Cu4YBa2O8 in Cmmm, #65 was studied in r2SCAN, where its spin moment of Cu equals 0.47 μB. Within LDA, T′-CuNd2O4 in I4/mmm, #139 (remark: 4f moments left out) is found to have a spin moment of Cu of 0.00 μB. In experiments on it, the ordered moment is 0.46 μB (for Cu, neutron scattering). Within PBE0, V2CuS4 in Fd-3m, #227 is found to have a spin moment of Cu of 0.10 μB and a spin moment of V of 1.72 μB. monoclinic CuO was studied in revTPSS, where its spin moment of Cu equals 0.47 μB. In experiments on it, the ordered moment is 0.68 μB (monoclinic tenorite, AF1 collinear AFM phase, for Cu, neutron diffraction). Within r2SCAN, Sr2CuO2Cl2 in I4/mmm is found to have a spin moment of Cu of 0.50 μB. In the lab, it shows an ordered moment of 0.34 μB (for Cu, neutron diffraction). Within HSE06, CuB2O4 in I-42d is found to have a spin moment of Cu of 0.77 μB. Within MS2, Rb2CuCl4 in Cmce is found to have a spin moment of Cu of 0.63 μB. Sr2CuO2Br2 in I4/mmm was studied in PBEsol, where its spin moment of Cu equals 0.00 μB. CuCs2Cl4 in Pnma, #62 was studied in revTPSS, where its spin moment of Cu equals 0.54 μB. francisite (BiCu3O8Se2Cl) was studied in LDA, where its spin moment of Cu equals 0.51 μB. perovskite KCuF3 in I4/mcm was studied in SCAN, where its spin moment of Cu equals 0.75 μB. Experimentally, it has an ordered moment of 0.48 μB (polytype a, for Cu). Within AM05, monoclinic CuF2 in P21/c, #14 is found to have a spin moment of Cu of 0.56 μB. When it is measured, the ordered moment is 0.75 μB (monoclinic distorted rutile, for Cu, neutron powder diffraction). Within PBE, triclinic CuWO4 in P-1 is found to have a spin moment of Cu of 0.56 μB. Experimentally, it has an ordered moment of 0.67 μB (triclinic cuproscheelite, for Cu). green phase CuTm2BaO5 was studied in r2SCAN (remark: 4f moments left out), where its spin moment of Cu equals 0.63 μB. tolbachite (CuCl2) in C2/m, #12 was studied in vdW-DF-cx, where its spin moment of Cu equals 0.46 μB. Experimentally, CuCl2 (C2/m) has an ordered moment of 0.5 μB (monoclinic layered, for Cu, 2 K, neutron powder diffraction). Within BEEF-vdW, CuCdSe2O6 in P21/c, #14 is found to have a spin moment of Cu of 0.59 μB. Within PBE+U, inverse spinel Fe2CuO4 in Imma, #74 is found to have a spin moment of Cu of 0.54 μB and a spin moment of Fe of 3.84 μB. Cu4O3 in I41/amd was studied in optB86b-vdW, where its spin moment of Cu equals 0.40 μB. As measured, Cu4O3 (I41/amd) has an ordered moment of 0.46 μB (single crystal, for Cu, single-crystal neutron diffraction). Within PBE+D3, BaDy2CuO5 in Pnma (remark: 4f moments left out) is found to have a spin moment of Cu of 0.54 μB. CuSO4·5H2O in P-1 was studied in HSEsol, where its spin moment of Cu equals 0.80 μB. BaY2CuO5 in Pnma was studied in r2SCAN+D4, where its spin moment of Cu equals 0.63 μB. In the lab, it shows an ordered moment of 0.55 μB (orthorhombic Pnma, for Cu, neutron diffraction). Ba2CuTeO6 in C2/m was studied in r2SCAN, where its spin moment of Cu equals 0.64 μB. Within r2SCAN+D3, dolerophanite (Cu2O5S) is found to have a spin moment of Cu of 0.65 μB. Experimentally, it has an ordered moment of 0.86 μB (monoclinic dolerophanite, for Cu, 1.5 K, neutron powder diffraction). Within PBE, Tl2Ba2CaCu2O8 in I4/mmm is found to have a spin moment of Cu of 0.00 μB.